Calculated properties

Q: What does DFT-PBE give for MgSiN$_2$ (No. 160) (under biaxial strain of -3% in the (0001) plane) (remark: without LO-TO splitting)?
A: The highest phonon wavenumber at q = 0 (without LO–TO splitting) is 1062 cm-1.
As measured, unstrained MgSiN2 (wurtzite-derived orthorhombic, Pna21) has a highest zone-centre phonon of 1026 cm⁻¹ (powder, Raman).

Task: estimate the DFT (LDA) result for AlB$_2$P$_3$ (No. 63) (remark: doubtful: it includes the strain energy of another functional's geometry).
Answer: formation energy per atom 0.14 eV/atom